DFT results

[PET-OMat-S (machine-learned potential)] Ti3VSi4 (Pmmm): formation energy from the elements = -0.5 eV/atom
[DFT-PBE] Hf₂PbSiO₈ (I-4m2, #119) (remark: doubtful: it includes the strain energy of another functional's geometry): formation energy from the elements = -2.4 eV/atom
[PET-OMat-S (machine-learned potential)] Fe₅Co₄Ni (Cmmm, #65): formation energy from the elements = 0.0 eV/atom
[revPBE] Cd₂SSe (P4/mmm, #123) (remark: doubtful: it includes the strain energy of another functional's geometry): formation energy from the elements = -0.4 eV/atom
[DFT-PBEsol] GeSe₂, 2D slab: formation energy from the elements = -0.1 eV/atom
[SevenNet-0 (machine-learned potential)] YNi₄Al (P-6m2, #187): formation energy from the elements = -0.5 eV/atom
[revPBE] Cd2SeTe (R3m) (remark: doubtful: it includes the strain energy of another functional's geometry): formation energy from the elements = -0.5 eV/atom
[PBE+D3] 3R-LaCuO₂: formation energy from the elements = -2.2 eV/atom
[DFT-PBE] TaHfWC₃ (Imm2, #44): formation energy from the elements = -0.5 eV/atom
[MACE-MPA-0 (machine-learned potential)] GaAlN₂ (P3m1, #156), 17% unlike-species pairs, P3m1 ordering: formation energy from the elements = -1.0 eV/atom
[SCAN] Ru₂IrNiSi₈ (P2/m, #10) (remark: doubtful: it includes the strain energy of another functional's geometry): formation energy from the elements = -0.4 eV/atom
[rev-vdW-DF2] Sn₂Si₃Ge₅ (I-4m2, #119): formation energy from the elements = 0.1 eV/atom
[DFT-PBEsol] Ta₃NbIr₈ (P3m1, #156): formation energy from the elements = -0.3 eV/atom
[vdW-DF-cx] LuPtCd₂ (P4/mmm, #123) (remark: doubtful: it includes the strain energy of another functional's geometry): formation energy from the elements = -0.5 eV/atom
[DFT-r2SCAN] α-quartz SiO₂: formation energy from the elements = -3.1 eV/atom; vs lab value: formation enthalpy -910.9 kJ/mol (298 K, Kubaschewski thermochemical tables)
[SevenNet-0 (machine-learned potential)] Sn₂Sb₂O₅ (P-3m1, #164) (remark: doubtful: it includes the strain energy of another functional's geometry): formation energy from the elements = -0.9 eV/atom
[DFT-r2SCAN] Cd₂SnGeAs₄ (Aem2, #39): formation energy from the elements = -0.1 eV/atom
[DFT-PBE] La₂GaScO₆ (R-3, #148) (remark: doubtful: it includes the strain energy of another functional's geometry): formation energy from the elements = -3.1 eV/atom
[SevenNet-l3i5 (machine-learned potential)] SnGe2S3 (P3m1) (remark: doubtful: it relaxed to a cell whose proportions differ from the given one's by over 8%): formation energy from the elements = -0.3 eV/atom
[DFT-r2SCAN] GeZrCSn (R3m, #160) (remark: doubtful: it includes the strain energy of another functional's geometry): formation energy from the elements = 0.1 eV/atom
[DFT-PBE] InMn2AlSn2 (P4mm), spins ferromagnetic: formation energy from the elements = 0.0 eV/atom
[DFT-PBEsol] Ni₃Sn₂Sb₂ (Cm, #8): formation energy from the elements = -0.3 eV/atom
[DFT-PBE] ScMn₆Ge₆ (P6/mmm, #191): formation energy from the elements = -0.3 eV/atom
[WC] YPtIn (P-62m, #189): formation energy from the elements = -1.0 eV/atom
[DFT-r2SCAN] Sc₅Al₂P₇ (C2/m, #12): formation energy from the elements = -1.3 eV/atom
[DFT-PBE] HgAgO (F-43m, #216): formation energy from the elements = 0.1 eV/atom
[DFT-r2SCAN] Pb3HfTi2O9 (Cmmm): formation energy from the elements = -2.6 eV/atom
[PET-OMat-S (machine-learned potential)] LaCu₂Ge₂ (I4/mmm, #139): formation energy from the elements = -0.6 eV/atom
[revPBE] LiMnPO₄ (P-42c, #112): formation energy from the elements = -2.0 eV/atom
[DFT-PBEsol] Hf2TiCN2 (I4/mmm): formation energy from the elements = -1.7 eV/atom
[PET-OMat-S (machine-learned potential)] Li3CaMnN3 (R-3): formation energy from the elements = -0.7 eV/atom
[MACE-MPA-0 (machine-learned potential)] alpha-LiSiNO: formation energy from the elements = -2.0 eV/atom